{"formula": "CsRbAgP", "sg": "Ama2, no. 40", "xc": "HSE06", "calculated electronic band gap [eV]": 1.8}
{"formula": "TiTaC", "sg": "P3m1, no. 156", "xc": "PET-OMat-S (machine-learned potential)", "E_f [eV atom⁻¹]": -0.6}
{"formula": "SrPt2SnAs", "sg": "P21/m", "case": "(010) surface, 4.5 Å film", "xc": "r²SCAN", "mean NN distance [Å]": 2.636, "separation of the film's two opposite outermost atomic planes [Å]": 2.599, "minimum nearest-neighbour distance [Å]": 2.480}
{"formula": "Ni3AgSn2Bi (010)", "sg": "Cm, no. 8", "case": "4.2 Å film", "xc": "HSE06", "N(E) within ~0.2 eV of EF [states/eV per atom]": 0.533}
{"formula": "fluorite-type PtSn2", "case": "substitutional Sb impurity at the Pt site (Sb_Pt), 1 in 8", "xc": "r²SCAN", "remark": "doubtful", "N(E) within ~0.4 eV of EF [states/eV per atom]": 0.459}
{"formula": "PtPd2Ag6 (100)", "sg": "C2/m, no. 12", "case": "8.4 Å film", "xc": "HSE06", "N(E) within ~0.2 eV of EF [states/eV per atom]": 0.233}
{"formula": "Pb6S5Se", "sg": "Pmmm, no. 47", "xc": "LDA", "calculated largest energy gap near the Fermi level [eV]": 0.234, "calculated energy separation between the highest filled and lowest empty states [eV]": 0.234}
{"formula": "Sr2BN2F", "sg": "Pnma, no. 62", "case": "substitutional S impurity at the N site (S_N) (6-fold site), 1 in 16", "xc": "PBEsol", "cell spin magnetic moment [μB]": 1, "maximum local spin moment [μB]": 0.085}
{"formula": "Ga4Se3S", "sg": "Pmc21, no. 26", "case": "nanosheet, 1 layer", "xc": "HISS+SOC", "remark": "doubtful", "E_vac − E_CBM [eV]": 3.5}
{"formula": "2H-NbSe2", "sg": "P63/mmc", "case": "Te substituting for Se, 1 in 16", "xc": "GFN1-xTB (tight binding)", "N(E) within ~0.4 eV of EF [states/eV per atom]": 1.125}
{"formula": "Nb6WIr", "sg": "Amm2", "case": "Sn substituting for Nb (site 2 of 4), 8.33% Sn", "xc": "rev-vdW-DF2", "N(E) within ~0.4 eV of EF [states/eV per atom]": 0.767}
{"formula": "V2WMoSi8", "sg": "P2/m", "case": "Bi substituting for Si (next to 1 Mo, 5 Si, 2 V and 2 W), 1 in 16", "xc": "r²SCAN", "N(E) within ~0.4 eV of EF [states/eV per atom]": 0.293}
{"formula": "wurtz-stannite AgCd2GaS4", "case": "substitutional Ge impurity at the S site (Ge_S) (site 1 of 3), 1 in 16", "xc": "RS-DDH", "remark": "doubtful", "calculated largest energy gap near the Fermi level [eV]": 1.270, "experiment": "undoped AgCd2GaS4 (orthorhombic, Pmn21): optical gap = 2.15 eV (300 K)"}
{"formula": "AuCuGa2O4", "sg": "P-6m2", "xc": "r²SCAN", "me* [m_e]": 0.46}
{"formula": "Ti3As", "sg": "I-4", "xc": "GAM", "N(E) within ~0.4 eV of EF [states/eV per atom]": 0.900}
{"formula": "TiVGe", "sg": "I4/mmm, no. 139", "xc": "HSE06", "N(E) within ~0.4 eV of EF [states/eV per atom]": 0.438}
{"formula": "BaSr2GaO4F", "sg": "I4/mcm, no. 140", "case": "substitutional Ge impurity at the Ga site (Ge_Ga), 1 in 4", "xc": "r²SCAN", "cell spin magnetic moment [μB]": 1, "maximum local spin moment [μB]": 0.153}
{"formula": "Ni3V2O8", "sg": "Cmce, no. 64", "xc": "optB88-vdW", "maximum local spin moment [μB]": 1.509, "experiment": "ordered moment = 2.28 μB (single crystal, for Ni, 0.1 K, single-crystal neutron diffraction)"}
{"formula": "Nb3WSe8", "case": "neutral W on the Nb site (W_Nb) (site 3 of 3) in a sheet, 36-atom cell", "xc": "PBEsol", "vacuum work function [eV]": 5.5}
{"formula": "Cd2ZnS3 (010)", "sg": "Pmn21, no. 31", "case": "12.1 Å film", "xc": "r2SCAN+D4", "E_vac − E_VBM [eV]": 6.1}
{"formula": "tetragonal GeP", "case": "neutral P on the Ge site (P_Ge), 32-atom cell", "xc": "HSE06", "N(E) within ~0.4 eV of EF [states/eV per atom]": 0.201}
{"formula": "LaPd4In2", "sg": "I4/mmm, no. 139", "xc": "PET-OMat-S (machine-learned potential)", "E_f [eV atom⁻¹]": -0.7}
{"formula": "In2SnSiO6", "sg": "P31m", "xc": "DD-r2SCANH", "strong-absorption edge at α = 10 × 10⁴ cm⁻¹ [eV]": 4.997, "power reflection coefficient at 589 nm [%]": 8.385, "index of refraction at 589 nm": 1.815, "k (589 nm)": 0.000, "index of refraction at 193 nm": 2.048, "k (193 nm)": 0.389}
{"formula": "TaNb5Ga2N2", "sg": "Amm2, no. 38", "xc": "PBEsol", "E_f [eV atom⁻¹]": -0.8}
{"formula": "Hf5ZrO6", "sg": "P-6, no. 174", "xc": "PBEsol", "N(E) within ~0.4 eV of EF [states/eV per atom]": 0.064, "Voigt–Reuss–Hill shear modulus [GPa]": 133.5, "VRH Young's modulus [GPa]": 334.1, "highest Gamma-point phonon wavenumber of the calculated cell [1/cm]": 550.2, "ΔE_mix vs. P-62m ZrO and P-62m HfO [meV atom⁻¹]": -3.598, "Poisson's ratio from the Hill-averaged bulk and shear moduli": 0.251}
{"formula": "PdAuSnSb", "case": "thin (11-20)-oriented layer, about 8 Å thick", "xc": "optPBE-vdW", "vacuum work function [eV]": 4.7}
{"formula": "In2Ga3P4As (010)", "sg": "Cm, no. 8", "case": "6.0 Å film", "xc": "LDA", "remark": "doubtful: it includes the strain energy of another functional's geometry", "surface energy [J/m^2]": 0.9}
{"formula": "Sc2S3", "case": "substitutional Se impurity at the S site (Se_S) (3-fold site) in a sheet, 1 in 21", "xc": "HSEsol", "E_vac − E_CBM [eV]": 4.8}
{"formula": "Mn2IrCo3Ga2", "sg": "P-4m2, no. 115", "case": "neutral Co on the Mn site (Co_Mn), 32-atom cell, from the pure elements", "xc": "r²SCAN", "defect formation energy [eV]": 0.2}
{"formula": "Pd2Sn3 (0001)", "sg": "P63/mmc, no. 194", "case": "6.5 Å film", "xc": "r²SCAN", "remark": "doubtful", "vacuum work function [eV]": 4.0}
{"formula": "Ca2Zn4Al3Sn", "sg": "C222, no. 21", "xc": "SG4", "E_f [eV atom⁻¹]": -0.3}
{"formula": "Pd9Au2Ag", "sg": "P4/mmm, no. 123", "case": "neutral missing Au atom (v_Au), 24-atom cell", "xc": "r2SCAN-L", "N(E) within ~0.4 eV of EF [states/eV per atom]": 1.166}